## magnesium hexafluorozirconate (P4₂/m)
r2SCAN+rVV10 results
mass density: 4.36 g/cm^3
energy above the lowest-energy combination of other phases: 25 meV atom⁻¹
atomisation energy per atom: 5.62 eV/atom

## gadolinium ruthenium germanide (GdRu₂Ge₂) (I4/mmm)
r²SCAN results
calculated electronic band gap: 0.00 eV

## vanadium oxyphosphate (P4/nmm)
r2SCAN+rVV10 results
mean atomic volume: 11.4 A^3/atom
expt.: VO(PO4) (Pnma): volume 11.87 Å³/atom (diffraction)

## niobium tetrabromide (Cmce)
r2SCAN+rVV10 results
calculated electronic band gap: 0.62 eV

## intermetallic YPdTl (P6̄2m)
r²SCAN results
magnetization M: 0.00 μB per atom

## EuGd₂O₄Br (P4/mmm)
PBE results
mean atomic volume: 18.3 A^3/atom

## rosiaite-type calcium metaantimonate
HSE06 results
calculated electronic band gap: 4.82 eV
expt.: band gap 5.0 eV (powder, optical)

## tin(II) chloride (P2₁/c)
r2SCAN+rVV10 results
frequency of the softest optical mode at the Brillouin-zone center: 32 cm-1
maximum zone-center phonon frequency with LO-TO splitting: 269 cm-1

## chromium iron cobalt boride (CrFeCoB₄) (Imm2)
PBE results
shear modulus: 173 GPa
elastic modulus: 435 GPa

## lithium gallium oxide (P4/mmm)
PBE results
mean atomic volume: 8.7 A^3/atom
expt.: LiGaO2 (Pna21): volume 10.75 Å³/atom (diffraction)

## Fe₅O₆(OH)₂ (Imm2)
r²SCAN results
mean atomic volume: 9.9 A^3/atom

## thulium(III) telluride (Fddd)
HSE06 results
remark: 4f levels left out
calculated electronic band gap: 1.10 eV

## intermetallic YNi₂In (Fm3̄m)
r²SCAN results
E_form: -0.36 eV/atom

## SiH₂IF (Cmc2₁)
r2SCAN+D4 results
mean atomic volume: 21.6 A^3/atom

## lanthanum titanium iodide (LaTiI₆) (R3)
r2SCAN+rVV10 results
mass density: 4.79 g/cm^3
energy above the lowest-energy combination of other phases: 60 meV atom⁻¹
atomisation energy per atom: 3.54 eV/atom

## CdI2-type VI2 (P-3m1)
HSE06 results
calculated electronic band gap: 3.82 eV